DFT results

With GLLB-SC, we obtain for anatase titanium dioxide (I41/amd, No. 141) an electron effective mass m* of 0.80 m_e. Measurements on it find an electron mass of 1 m_e (anatase, smallest effective mass, slightly oxygen-deficient).

Calculations on In5BNAs5 (Cm, No. 8) with r2SCAN yield a calculated E_gap of 0.00 eV.

With r2SCAN, we obtain for A15 niobium-tin (Pm-3n, No. 223) (+3% (001) biaxial strain) a density of states within about 0.2 eV of the Fermi energy of 1.076 states/eV per atom and an average in-plane stress (σ_xx + σ_yy)/2 (tensile > 0) of 7.531 GPa.

With r2SCAN, we obtain for MnCo3Ga2 (P-3m1) (-1.2% uniaxial strain along [1-100]) a magnetic moment of 0.82 μB/atom.

With LDA, we obtain for In5AlN3P3 (P3m1) a density of states within about 0.4 eV of the Fermi energy of 0.065 states/eV per atom.

Calculations on Pb2Sn4MgCdTe8 (Fmmm) with SOGGA yield a V/N of 30.0 A^3/atom.

Calculations on Fe3Pt4Al (Pmmm) with PET-OMat-S (machine-learned potential) (remark: without LO-TO splitting) yield a maximum zone-center phonon frequency (no LO-TO splitting) of 282 cm^-1.

Calculations on ScLu5N6 (C2/m, No. 12) with r2SCAN yield a V/N of 13.0 A^3/atom.

With GW (G₀W₀@r2SCAN), we obtain for PbSnO3 (R-3) (at 10 GPa) a calculated E_g (direct) of 4.198 eV. As measured, PbSnO3 (Fd-3m) at ambient pressure has a band gap of 2.8 eV (powder, UV-vis diffuse reflectance).

Calculations on Mo2Al3 (I4/mmm, No. 139) (+1.2% (001) biaxial strain) with HSE06 yield a V/N of 15.5 A^3/atom.

Calculations on In4NPSb2 (R3m, No. 160) (+3% (0001) biaxial strain) with r2SCAN yield a V/N of 28.6 A^3/atom.

With MACE-MPA-0+D3(BJ) (machine-learned potential), we obtain for K4NiPdS4 (C2/m, No. 12) a V/N of 22.9 A^3/atom.

With r2SCAN, we obtain for Pb4SnS3Se2 (I4/mmm, No. 139) (+2.4% (110) biaxial strain) a V/N of 28.6 A^3/atom.

With B3LYP, we obtain for BaCaSc4O8 (F-43m) a calculated E_gap of 5.34 eV.

Calculations on AsS2 (C2/m, No. 12) with HSE06+D3 yield a calculated E_gap of 1.65 eV.

Calculations on K2HfHF5 (Amm2) (at 16 GPa) with r2SCAN yield an energy at which optical absorption first reaches 10 per micrometre of 6.333 eV, a reflectance R at λ = 589 nm of 6.244 %, a refractive index at a wavelength of 589 nm of 1.666, a k (589 nm) of 0.000 and a k (193 nm) of 0.266.